VSnS4 (Cmmm); PBEsol; unit cell dimension a 8.042 Å; length of lattice vector b 8.058 Å; unit cell dimension c 3.733 Å; calculated density 4.089 g/cm3; mean nearest-neighbour distance 2.373 Å; shortest Sn–neighbor distance in the first coordination shell 2.519 Å
Sn2STe (Pm); PBE; avg. 1NN shell distance (Sn site) 2.715 Å
GaSn11 (Cm), (001)-plane biaxial strain: -2.4%; PBEsol; longest Ga bond length in the first coordination shell 3.412 Å; out-of-plane strain normal to (001) 2.523 %
HfSiO4 (I-4m2); HSE06@PBE; calculated band gap 5.86 eV [experiment: HfSiO4 (amorphous): band gap 6.0 eV]
HfTaMoC3 (C2/c); PBE; heat of formation -0.54 eV per atom
K3NbO8 (I-42m), +3.6% biaxial strain in the (100) plane; MACE-MPA-0 (machine-learned potential); energy difference ΔE with respect to the unstrained lattice 7.060 meV atom⁻¹; ⟨σ_∥⟩ (tension positive) 1.863 GPa
Ge4C (Imma); LDA (remark: without LO-TO splitting); highest Γ-point phonon frequency 666 1/cm
MgSnN2 (P3m1); LDA; volume 13.6 Å^3/atom
MgZnO2 (Cm); PBE; unit cell dimension a 11.87 Å; length of lattice vector b 3.303 Å; unit cell dimension c 5.677 Å; calculated density 4.117 g/cm3; mean nearest-neighbour distance 1.988 Å
GeIn2S2Te2 (I-4m2); PET-MAD-S 1.6 (machine-learned potential); volume 26.8 Å^3/atom
K3MgCo2F9 (P4/mmm); PBE+U; magnetic moment 0.00 μB/atom
InAlO3 (R3c), (0001)-plane biaxial strain: +3%; PBE+D3; effective mass of electrons 0.24 m_e
AgCuCr3O7 (Fmmm); PBE+U; heat of formation -1.62 eV per atom
SnPbSSe (Pm), ε_[010] = -1.5%, uniaxial; TPSS; effective mass of electrons 0.18 m_e
TaNb2C3 (P-3m1), on the lattice of TaNb2N3; PBEsol; mean nearest-neighbour distance 2.185 Å; mean C-site bond distance (CN = 6) 2.190 Å
InGe2BiSe5 (P3m1); LDA (remark: doubtful: it includes the strain energy of another functional's geometry); heat of formation -0.28 eV per atom
InBi (F-43m); PET-OMat-S (machine-learned potential); heat of formation 0.03 eV per atom
Co2Cu2Al (Imm2); PBEsol; unit cell dimension a 2.637 Å; length of lattice vector b 3.305 Å; unit cell dimension c 13.01 Å; calculated density 7.967 g/cm3; mean nearest-neighbour distance 2.458 Å; shortest Co–neighbor distance in the first coordination shell 2.419 Å
TiTaSi4 (F222), at 8 GPa; PBE; N(E) within ~0.2 eV of E_F 0.249 states/eV per atom
Ta6AgAl (Pm-3), +1.5% biaxial strain in the (001) plane; PET-OMat-S (machine-learned potential); volume 18.2 Å^3/atom
Ba2SrPbHf4O12 (I4/mmm), -2.4% uniaxial strain along [100], other dimensions held; PBE; calculated minimum direct band gap 3.763 eV
RuNiCu (P3m1); PBEsol; calculated density 10.38 g/cm3; mean nearest-neighbour distance 2.503 Å; unit cell dimension a 2.578 Å; unit cell dimension c 6.207 Å; mean Ru-site bond distance (CN = 12) 2.575 Å
InSc2N3 (P3m1), in the unit cell of InGa2N3; mBJ (remark: doubtful); harmonic average of the effective mass of holes over crystal directions 0.825 m_e
ZrSiO4 (I-4m2); rigid-ion Morse (force field) (remark: doubtful: it relaxed to a cell whose proportions differ from the given one's by over 8%); volume 11.7 Å^3/atom [experiment: ZrSiO4 (I41/amd): volume 10.90 Å³/atom (diffraction)]
KCs3BrICl2 (P4/mmm), +1.5% [001]/[100] shear strain; HSE06@PBE; calculated minimum direct band gap 5.119 eV
BaSrTi2O6 (P4mm), ε = +2.4% along [100], all other strain components zero; rigid-ion Morse (force field) (remark: doubtful); energy difference ΔE with respect to the unstrained lattice 4.920 meV atom⁻¹; uniaxial stress (tension positive) 5.071 GPa
In4Al3P3As4 (R3m), (0001)-plane biaxial strain: +0.5%; PBE; energy difference ΔE with respect to the unstrained lattice 0.538 meV atom⁻¹; ⟨σ_∥⟩ (tension positive) 0.656 GPa
HfMn4Al8 (I4/mmm), +1.5% [110]/[001] shear strain; PBE; calculated band gap 0.00 eV
W2Mo2SSe7 (Cm), -1.5% biaxial strain in the (100) plane; GFN1-xTB (tight binding); volume 18.6 Å^3/atom
HgMgSeTe (R3m); PBE; heat of formation -0.57 eV per atom
InGaN2 (P3m1); PBEsol; unit cell dimension a 3.354 Å; unit cell dimension c 16.50 Å; calculated density 6.586 g/cm3; mean nearest-neighbour distance 2.004 Å; shortest Ga–neighbor distance in the first coordination shell 1.923 Å; longest Ga bond length in the first coordination shell 2.024 Å
Ge3S2Se2Te2 (C2/m); PET-MAD-S 1.6 (machine-learned potential) (remark: doubtful: it includes the strain energy of another functional's geometry); heat of formation -0.06 eV per atom